Calculated properties

Calculations on BiZn<sub>4</sub>CsAs<sub>2</sub> (P4/mmm) with r2SCAN+rVV10 yield a net magnetic moment of 0.00 μB per atom.
Calculations on Au2In2Sn (P63/mmc) with DFT-r2SCAN yield a net magnetic moment of 0.00 μB per atom.
With r2SCAN+U, we obtain for CrTc3O6 (P1) a net magnetic moment of 0.10 μB per atom.
With DFT-r2SCAN, we obtain for AcNiSn2 (Cmcm) a net magnetic moment of 0.00 μB per atom.
Calculations on K2MgSiS4 (P21) with r2SCAN+rVV10 yield a net magnetic moment of 0.00 μB per atom.
With DFT-r2SCAN, we obtain for Ti<sub>2</sub>LiSe<sub>3</sub> (R-3m) a net magnetic moment of 0.00 μB per atom.
With DFT-r2SCAN, we obtain for CrSbS3 (Pnma) a net magnetic moment of 0.60 μB per atom.
Calculations on OsNiW (Ama2) with DFT-r2SCAN yield a net magnetic moment of 0.00 μB per atom.
Calculations on TiMnBa<sub>2</sub>O<sub>6</sub> (Fm-3m) with DFT-r2SCAN yield a net magnetic moment of 0.00 μB per atom.
Calculations on HoHfTa3C5 (Cm) with DFT-PBE (remark: 4f moments left out) yield a net magnetic moment of 0.00 μB per atom.
Calculations on SBrCl3 (I-43m) with r2SCAN+D4 yield a net magnetic moment of 0.00 μB per atom.
With optB86b-vdW, we obtain for PdSe<sub>2</sub>Br<sub>6</sub> (P-1) a net magnetic moment of 0.00 μB per atom.
With DFT-PBE, we obtain for PdSc<sub>2</sub> (I4/mcm) a net magnetic moment of 0.26 μB per atom.
With DFT-PBE, we obtain for antifluorite Rb<sub>2</sub>Te a net magnetic moment of 0.00 μB per atom.
Calculations on Mg<sub>2</sub>RbCsF<sub>6</sub> (Fm-3m) with r2SCAN0 yield a net magnetic moment of 0.00 μB per atom.
With DFT-r2SCAN, we obtain for cubic Laves phase Os<sub>2</sub>Ce a net magnetic moment of 0.00 μB per atom.
Calculations on FeCl<sub>2</sub> (C222<sub>1</sub>) with DFT-PBE yield a net magnetic moment of 0.00 μB per atom. Experimentally, FeCl2 (R-3m) has a saturation moment per atom of 1.467 μB (single crystal, in a saturating field, 4.2 K, saturation magnetisation above the metamagnetic transition).
With optB86b-vdW, we obtain for ZrPdBaSe<sub>3</sub> (Cmcm) a net magnetic moment of 0.00 μB per atom.
Calculations on VAlBe<sub>2</sub>O<sub>6</sub> (P-1) with r2SCAN+U yield a net magnetic moment of 0.00 μB per atom.
With DFT-r2SCAN, we obtain for Co<sub>7</sub>Mn<sub>5</sub>B<sub>6</sub> (Pmm2) a net magnetic moment of 1.29 μB per atom.
With DFT-PBE, we obtain for LuCs<sub>2</sub>Cl<sub>5</sub> (Cmcm) a net magnetic moment of 0.00 μB per atom.
Calculations on SrN<sub>6</sub> (C2/c) with DFT-r2SCAN yield a net magnetic moment of 0.00 μB per atom.
With DFT-r2SCAN, we obtain for MoMnN<sub>2</sub> (Pca2<sub>1</sub>) a net magnetic moment of 0.00 μB per atom.
With DFT-r2SCAN, we obtain for CoSbTe (P2<sub>1</sub>3) a net magnetic moment of 0.00 μB per atom.
With DFT-r2SCAN, we obtain for TcNaAs (P4/nmm) (remark: the magnetic order is undecided) a net magnetic moment of 0.00 μB per atom.
With DFT-r2SCAN, we obtain for PaPtGa (P-62m) (remark: the magnetic order is undecided) a net magnetic moment of 0.28 μB per atom.
Calculations on TaHfInO<sub>6</sub> (P4<sub>2</sub>nm) with DFT-PBE yield a net magnetic moment of 0.00 μB per atom.
With r2SCAN+rVV10, we obtain for Ge<sub>2</sub>SeI<sub>2</sub> (R-3m) a net magnetic moment of 0.00 μB per atom.
With r2SCAN+D4, we obtain for Hg3AlCl4 (P-1) a net magnetic moment of 0.00 μB per atom.
Calculations on Sc10Mn3Co8Ga3 (R-3m) with DFT-r2SCAN (remark: the magnetic order is undecided) yield a net magnetic moment of 0.00 μB per atom.
Calculations on AgCr2OF5 (P4/mbm) with r2SCAN+U yield a net magnetic moment of 0.00 μB per atom.
Calculations on Al<sub>3</sub>Ti<sub>2</sub> (P4/m) with DFT-r2SCAN yield a net magnetic moment of 0.00 μB per atom.